DFT results

Formula, Space group, System, Theory, Remark, Result, experiment
HfTi3O8, P2, "(001) biaxial strain, ε = +2%", PET-OMAD-S+D3(BJ) (machine-learned potential), -, "energy relative to the unstrained cell 8.529 meV/atom; mean in-plane stress, positive in tension 6.332 GPa", -
PdNi2, Immm, -, GGA-PBEsol, -, magnetic moment 0.57 μB/atom, -
Mg3Zn2O5, R-3m, -, rigid-ion Morse (force field), without LO-TO splitting, highest zone-center phonon 722 cm-1, -
TiHfSi, P63/mmc, +2.4% biaxial strain in the (0001) plane, GGA-PBE, -, theoretical band gap 0.00 eV, -
SnZnSSe, -, "sheet, +2% uniaxial strain in its plane, at right angles to a shortest lattice vector", GGA-PBEsol, -, "energy relative to the unstrained cell 0.228 meV/atom; uniaxial stress, positive in tension 0.117 N/m", -
C15 TiCo2, -, uniaxial strain ε = +3% along [001], optB88-vdW, doubtful: it includes the strain energy of another functional's geometry, energy relative to the unstrained cell 3.267 meV/atom, -
CdHgBe2S4, P3m1, -, PBE+D3, -, formation energy -0.66 eV/atom, -
HfTi2SiO8, Pmmm, -, SevenNet-l3i5 (machine-learned potential), -, lowest optical phonon at the zone centre (negative if imaginary) -174.8 cm⁻¹, -
RhNbO4, I4_1md, -, GGA-PBEsol, -, volume 11.1 Å³/atom, -
SrCaHf2O6, P4/mmm, -, LDA, -, electron effective mass 0.47 m_e, -
SiGe, Pmma, -1% biaxial strain in the (100) plane, PET-OMAD-S (machine-learned potential), -, lowest optical phonon at the zone centre (negative if imaginary) 90.27 cm⁻¹, -
Sc2TaNbO8, C2, -, MACE-MPA-0 (machine-learned potential), -, bulk modulus 145 GPa, -
TiO2, C2221, -, PET-OMAD-S (machine-learned potential), without LO-TO splitting, highest zone-center phonon 996 cm-1, "TiO2 (rutile, P42/mnm): highest zone-centre phonon 24.78 THz, or 826.6 cm⁻¹ (B2g mode, Raman scattering)"
Na2LiCrF7, Ima2, -, r²SCAN, -, magnetic moment 0.18 μB/atom, -
GaAl2N3, Immm, uniaxial strain ε = +1.6% along [100], r²SCAN, -, hole mass (harmonic mean over directions) 0.709 m_e, -
Li2FeCrF7, Imm2, -, PBE+U, -, magnetic moment 0.09 μB/atom, -
ZrWSi2, Pmmm, -, r²SCAN, doubtful: it includes the strain energy of another functional's geometry, formation energy -0.09 eV/atom, -
YbMg2Sb2, P-3m1, -, GGA-PBEsol, doubtful, formation energy -0.73 eV/atom, -
rocksalt BaTe, -, -, LDA, -, volume 40.6 Å³/atom, volume 42.62 Å³/atom (diffraction)
clinoenstatite (MgSiO3), P2_1/c, uniaxial strain ε = +3.6% along [100], GGA-PBEsol, -, longest distance from O to its first shell of neighbours 1.695 Å; mean transverse strain -1.073 %, -
LiAg7, Fm-3m, -, GGA-PBE, -, formation energy -0.07 eV/atom, -
Co2Ni, Cm, uniaxial strain ε = +3% along [001], PET-OMat-S (machine-learned potential), -, volume 10.9 Å³/atom, -
Ge2Sc2Te5, P-3m1, "(0001) biaxial strain, ε = +2.4%", LDA, -, theoretical smallest direct gap 0.692 eV, -
CuCoSeTe, R3m, -, GGA-PBEsol, -, density 8.137 g/cm³; mean distance to the nearest neighbour 2.478 Å; lattice constant a 3.602 Å; lattice constant c 17.93 Å; mean distance from the Co site to its 6 nearest neighbours 2.481 Å, -